Computed values

r²SCAN+U predicts that NaGaVO4 [P2/c] has a rigidity modulus of 36 GPa and an E of 95 GPa.

DFT-r2SCAN gives GaSrSbO5 [C2/c] a volume per atom of 13 Å3/atom.

r²SCAN+rVV10 predicts that the (131) surface of YHg2Te [Cmcm] has a workfunction of 3.6 eV.

DFT-HSE06 gives Sr4BaO5 [C2/m] a calculated band gap E_g of 4.4 eV.

HSEsol gives GeTe3 [P21/c] a calculated band gap E_g of 0.7 eV.

Experiment gives Tl2GeS3 (P-1) a band gap of 2.3 eV. DFT-HSE06 gives Tl2GeS3 [P-1] a calculated band gap E_g of 2.2 eV.

DFT-r2SCAN predicts that AlCrHf [Amm2] has a ΔH_f of -0.3 eV per atom.

DFT-HSE06 gives CuCd2GaS4 [Cm] a volume per atom of 23 Å3/atom.

Boltzmann equation in PET-MAD, on a structure that the potential relaxed and DFT didn't gives Na2Se2O7 [P-1] (temperature: 300) a directionally averaged lattice contribution to the thermal conductivity at 300 K (MLFF + BTE) of 0.98 W/m-K, a lattice thermal conductivity along the most conductive direction at 300 K from the Boltzmann transport equation with a machine-learned potential of 1.14 W/m-K, a lowest principal lattice thermal conductivity (LTC) at 300 K from a phonon BTE calculation with a machine learning potential (MLP) of 0.76 W/m-K, a highest-to-lowest directional ratio of lattice thermal conductivity κ_l at 300 K obtained by solving the BTE with a machine learning potential (MLP) of 1.50, a Tr(κ_L)/3 of the isotope-pure crystal at 300 K from the phonon Boltzmann equation with an ML interatomic potential of 0.98 W/m-K and a mean frequency-normalised phonon linewidth at 300 K from MLIP-based Boltzmann transport of 6.90 %.

r²SCAN+U predicts that CuGeO3 [R-3] has a r2SCAN+U BTE phonon MFP at 50% thermal conductivity accumulation at 300 K of 39.6 nm and a four-phonon scattering fraction for heat-carrying modes at 300 K from the Boltzmann transport equation with r2SCAN+U of 28.0 %.

rev-vdW-DF2 gives cristobalite-like BPO4 a ΔH_f of -2.4 eV per atom.

Experimentally, Al2SiO5 (P-1) has a band gap of 9.4 eV (kyanite, 300 K, normal-incidence specular reflectance). DFT-HSE06 gives kyanite (Al2SiO5) [P-1] a calculated minimum vertical gap between the valence and conduction bands of 7.82 eV.

Experimentally, Li2O (Fm-3m) has a volume of 8.19 Å³/atom (diffraction). DFT-HSE06 gives α-Li2O a volume per atom of 8 Å3/atom.

TASK gives ZnMg4Se5 [I-4] a calculated band gap E_g of 4.5 eV.

When CsSbS2 (P21/c) is measured, the volume is 32.64 Å³/atom (diffraction). DFT-r2SCAN predicts that CsSbS2 [P21/c] has a volume per atom of 34 Å3/atom.

DFT-r2SCAN gives GaNi2O4 [Fd-3m] a volume per atom of 10 Å3/atom.

DFT-HSE06 predicts that AlYCO [R-3m] has a calculated band gap E_g of 1.4 eV.

DFT-r2SCAN gives Gd2NiP2 [P63/mmc] a volume per atom of 20 Å3/atom.

DFT-r2SCAN predicts that Nb4TaC4 [I4/m] has a D_calc of 9.02 g/cm³, a decomposition energy (negative if stable) of 40 meV atom⁻¹, a cohesive energy of the solid of 7.77 eV per atom and a Fermi-level density of states of 0.34 per eV per atom.

a photodiode's simulation (drift-diffusion, with HSE06's gap and AMSET on r²SCAN's bands) gives Ba2MgB2O6 [R-3m] a bandwidth-efficiency product (BEP) of 0.00 GHz and a photodiode quantum efficiency (QE) at 213 nm of 0.00 %.

Boltzmann equation in r²SCAN, with Mg's mass set to 9 gives MgCu2SiTe4 [I-42m] (temperature: 300, mass of: Mg, mass: 9.0) a wave-like tunneling fraction of the lattice thermal conductivity at 300 K from the Boltzmann transport equation in r2SCAN with the mass of one element altered of 1.19 %, a 4-phonon to total scattering rate ratio τ_4ph⁻¹/τ_tot⁻¹ for heat-carrying modes with one element's mass rescaled (phonon BTE, r2SCAN, 300 K) of 15.6 %, a phonon MFP at 50% κ_L accumulation at 300 K from the r2SCAN BTE with the atomic mass of one element modified of 105.8 nm, a r2SCAN phonon thermal conductivity in the a direction at 300 K from Boltzmann transport theory with one element's mass artificially altered of 6.27 W/m-K, a r2SCAN lattice thermal conductivity κ_lat in the b direction at 300 K from the Boltzmann transport equation with one element's mass altered of 6.27 W/m-K and a r²SCAN Boltzmann transport lattice thermal conductivity κ_lat along c at 300 K with an artificial mass for one element of 5.23 W/m-K.

DFT-r2SCAN predicts that the (111) surface of MgRu2Sb [Fm-3m] has a surface formation energy of 1.9 J/m^2.

anisotropic Eliashberg theory in PBEsol predicts that Ti5Ge3 [P63/mcm] has a critical temperature within the anisotropic Migdal–Eliashberg formalism of 0.0 K.

DFT-r2SCAN gives Al2Ga4O9 [P-3c1] a D_calc of 5.70 g/cm³, a decomposition energy (negative if stable) of 20 meV atom⁻¹ and a cohesive energy of the solid of 5.41 eV per atom.